Calculated properties

Q: What does r2SCAN give for the scheelite-type EuMoO4 (001) surface (slab thickness = 11.5 Å)?
A: The net magnetic moment μ is 1.17 Bohr magnetons per atom.

Task: estimate the r2SCAN result for the CrAl8 (001) surface in I4/mmm (slab thickness = 5.9 Å).
Answer: net magnetic moment μ 0.43 Bohr magnetons per atom

Q: What does PBEsol+SOC give for a thin film exposing the (111) face of Mn3Sb (thickness ~9 Å, Fe replacing the outermost Mn atoms)?
A: The net magnetic moment μ is 1.62 Bohr magnetons per atom.

Task: estimate the r2SCAN result for EuC2 in I4/mmm.
Answer: net magnetic moment μ 2.28 Bohr magnetons per atom
Experimentally, EuC2 (C2/c) has a saturation moment per atom of 2.233 μB (ceramic, 2.5 K, vibrating sample magnetometry up to 14 T).

Task: estimate the r²SCAN+D3(BJ)-ATM result for the (010) surface of CaIrO4 in P21/c (10.3 Å film).
Answer: net magnetic moment μ 0.32 Bohr magnetons per atom

Q: What does HSE06 give for the RuCo3 (10-10) surface in P-3m1 (slab thickness = 8.9 Å)?
A: The net magnetic moment μ is 1.56 Bohr magnetons per atom.

Q: What does vdW-DF2 give for TiCo2Si in Fm-3m?
A: The net magnetic moment μ is 0.50 Bohr magnetons per atom.
In experiments on it, the net moment is 0.49 μB/atom (at 5 K, by SQUID magnetometry, on a polycrystal).

Q: What does PBEsol give for HoB12 in Fm-3m?
A: The net magnetic moment μ is 0.28 Bohr magnetons per atom.